Computed values

r2SCAN meta-GGA predicts that cubic ZrMg₆S₈ [Fm3̄m, No. 225] has a volume of 18.9 Å³/atom.

r2SCAN meta-GGA predicts that orthorhombic Zn₃Y [Pnma, No. 62] has a volume of 18.0 Å³/atom. In the lab, it shows a volume of 18.62 Å³/atom (diffraction).